Calculated properties

CuIn4AlTe8 (space group P-42m) by DFT-HSE06 => calculated band gap 1.16 eV
CuRhNb (space group I4mm, No. 107) by DFT-HSE06 => calculated band gap 0.00 eV
CrVO4-type gallium phosphate by DFT-HSE06 => calculated band gap 5.32 eV [experimental value: GaPO4 (P3121): band gap 7.1 eV]
Cd2MgBeTe4 (space group P-42m, No. 111), (001) plane strained biaxially by +1.6% by DD-r2SCANH => calculated band gap 2.71 eV
Mo3Nb5 (space group P4/mmm, No. 123), P = 4.5 GPa by HSE12s => calculated band gap 0.00 eV
alpha-copper gallium oxide, +1.6% uniaxial deformation along [0001], cell otherwise fixed by mTASK => calculated band gap 1.56 eV [experimental value: unstrained CuGaO2 (R-3m): band gap 2.55 eV (powder, optical absorption)]
AgWTaTi (space group P4mm, No. 99), fixed TiTaWRu cell by vdW-DF2 => calculated band gap 0.00 eV
Al3Cu2NiScY2 (space group Amm2, No. 38) by DFT (LDA) => calculated band gap 0.00 eV
AlB2-type ZrB2 (space group P6/mmm), +4.5% shear strain between [11-20] and [1-100] by HSE12+SOC => calculated band gap 0.00 eV
Sn4SiGe3 (space group Cm, No. 8), uniaxially strained by +1% along [001] by DFT-PBEsol => calculated band gap 0.00 eV
ZnCd3Se4 (space group Amm2, No. 38), under +2.4% shear between [010] and [100] by DFT-HSE06 => calculated band gap 1.54 eV
Ga2Y2Se (space group R-3m, No. 166) by HSE12 => calculated band gap 0.00 eV
SnSi5 (space group P3m1), +3% biaxial strain in the (0001) plane by mBEEF => calculated band gap 0.60 eV
PdAuYLa (space group F-43m, No. 216) by rVV10 => calculated band gap 0.00 eV
KSbS2 (space group C2/c, No. 15), +1.5% uniaxial deformation along [010], cell otherwise fixed by DFT-HSE06 => calculated band gap 2.32 eV [experimental value: unstrained KSbS2 (C2/c): band gap 1.67 eV (polycrystal, 300 K, database entry flagged as not calculated)]
Al2GaN3 (space group I4/mmm, No. 139), P = 5 GPa by HLE17 => calculated band gap 3.26 eV [experimental value: Al2GaN3 (alloy, P63mc): band gap 4.87 eV (film, optical transmittance and reflectance)]
tin selenide (SnSe) (space group P21/m, No. 11) by DFT-HSE06 => calculated band gap 0.58 eV [experimental value: SnSe (orthorhombic Pnma layered): band gap 0.83 eV (295 K, near-infrared absorption spectroscopy)]
2H-tungsten diselenide by LDA+SOC => calculated band gap 0.86 eV [experimental value: band gap 1.2 eV (2H, bulk, indirect)]
AlGa2Mn3 (space group Cmmm, No. 65), under +4.5% shear between [010] and [001] by DFT-PBEsol => calculated band gap 0.00 eV
Ga4AlN5 (space group I-4m2), on the lattice of In4AlN5 by r2SCAN+D3(BJ)-ATM+SOC => calculated band gap 0.90 eV [experimental value: Al0.2Ga0.8N (alloy, P63mc): optical gap 3.88 eV (film, 298 K, n-type, on sapphire, transmission cut-off near 320 nm, optical transmission)]
ZnFeBaF6 (space group P312, No. 149) by DFT-HSE06 => calculated band gap 3.26 eV
WNb2CN2 (space group Amm2) by optB88-vdW => calculated band gap 0.00 eV
Bi2Te2S (space group C2/m, No. 12) by MGGAC => calculated band gap 0.96 eV [experimental value: Bi2Te2S (R-3m): band gap 0.22 eV (polycrystal, from the Seebeck coefficient against temperature)]
ZrS2 (space group C2/m) by AM05 => calculated band gap 0.98 eV [experimental value: ZrS2 (1T, P-3m1): band gap 1.7 eV]